PBE+D3(BJ) gives ordered GaSe0.75S0.25 (space group P3m1, #156) a cell length a of 3.738 angstrom, a unit-cell parameter c of 15.75 angstrom, a volumetric mass density of 4.774 g/cm^3, a mean nearest-neighbour (NN) spacing of 2.444 angstrom, a d_min(Ga–first shell) of 2.394 angstrom and a maximum first-shell bond length around gallium of 2.472 angstrom.

PBE predicts that Pb2ZrNbO6 (space group P4/mmm) (-1.5% uniaxial strain along [001]) has a cell length a of 4.153 angstrom, a unit-cell parameter c of 8.154 angstrom, a volumetric mass density of 8.200 g/cm^3, a mean nearest-neighbour (NN) spacing of 2.215 angstrom, a d_min(Pb–first shell) of 2.909 angstrom and a maximum first-shell bond length around lead of 2.937 angstrom.

PBE+D3(BJ) predicts that MoReS2Te2 (space group P3m1, #156) (+1.5% (0001) biaxial strain) has a cell length a of 3.331 angstrom, a unit-cell parameter c of 25.68 angstrom, a volumetric mass density of 8.094 g/cm^3, a mean nearest-neighbour (NN) spacing of 2.536 angstrom, a d_min(Mo–first shell) of 2.442 angstrom and a maximum first-shell bond length around molybdenum of 2.695 angstrom.

PBE gives Sc3InAl2N6 (space group P4mm, #99) (+1.6% (001) biaxial strain) a cell length a of 3.204 angstrom, a unit-cell parameter c of 13.01 angstrom, a volumetric mass density of 4.821 g/cm^3, a mean nearest-neighbour (NN) spacing of 2.071 angstrom, a d_min(N–first shell) of 2.020 angstrom and a maximum first-shell bond length around nitrogen of 2.428 angstrom.

In the lab, unstrained PbO (P4/nmm) shows a = 3.974, c = 5.022 Å (295 K, diffraction). In the lab, unstrained PbO (red, tetragonal (litharge), P4/nmm) shows a density of 9.35 g/cm³ (303 K, X-ray). PBE+D3(BJ) gives α-PbO (-0.5% (001) biaxial strain) a cell length a of 4.011 angstrom, a unit-cell parameter c of 5.011 angstrom, a volumetric mass density of 9.197 g/cm^3, a mean nearest-neighbour (NN) spacing of 2.334 angstrom, a d_min(Pb–first shell) of 2.334 angstrom and a maximum first-shell bond length around lead of 2.334 angstrom.

LDA gives ordered Ge0.5Si2.5N4 (space group I-4, #82) a cell length a of 6.468 angstrom, a unit-cell parameter c of 6.514 angstrom, a volumetric mass density of 3.962 g/cm^3, a mean nearest-neighbour (NN) spacing of 1.742 angstrom, a d_min(Ge–first shell) of 1.823 angstrom and a maximum first-shell bond length around germanium of 1.823 angstrom.

LDA predicts that Al2NP (space group P3m1, #156) (at 4.5 gigapascals) has a cell length a of 3.403 angstrom, a unit-cell parameter c of 16.98 angstrom, a volumetric mass density of 2.895 g/cm^3, a mean nearest-neighbour (NN) spacing of 2.009 angstrom, a d_min(N–first shell) of 1.855 angstrom and a maximum first-shell bond length around nitrogen of 2.017 angstrom.

PBEsol predicts that a 2D sheet of GeSe2 has a cell length a of 3.561 angstrom, a mean nearest-neighbour (NN) spacing of 2.551 angstrom and an out-of-plane distance between the outermost atoms of 3.022 angstrom.

In the lab, NaOH (Cmcm) shows a density of 2.03 g/cm³. PBE+D3(BJ) gives NaOH (space group P2_1/m, #11) a cell length a of 3.365 angstrom, a cell length b of 3.449 angstrom, a volumetric mass density of 2.227 g/cm^3, a mean nearest-neighbour (NN) spacing of 1.422 angstrom and a lattice angle β of the conventional cell of 102.6 °.

PBEsol predicts that Nb5MoN6 (space group P-6m2) (-0.8% biaxial strain in the (0001) plane) has a cell length a of 2.902 angstrom, a unit-cell parameter c of 17.10 angstrom, a volumetric mass density of 8.581 g/cm^3, a mean nearest-neighbour (NN) spacing of 2.193 angstrom, a d_min(N–first shell) of 2.168 angstrom and a maximum first-shell bond length around nitrogen of 2.210 angstrom.

PBE gives MoGeSi (space group Cmmm, #65) (+2.4% axial strain in the [001] direction) a cell length a of 4.630 angstrom, a cell length b of 8.043 angstrom, a unit-cell parameter c of 4.747 angstrom, a volumetric mass density of 7.389 g/cm^3, a mean nearest-neighbour (NN) spacing of 2.635 angstrom and a d_min(Si–first shell) of 2.585 angstrom.

PBE gives PbTiCSn (space group P3m1, #156) a cell length a of 3.503 angstrom, a unit-cell parameter c of 8.084 angstrom, a volumetric mass density of 7.459 g/cm^3 and a mean nearest-neighbour (NN) spacing of 2.286 angstrom.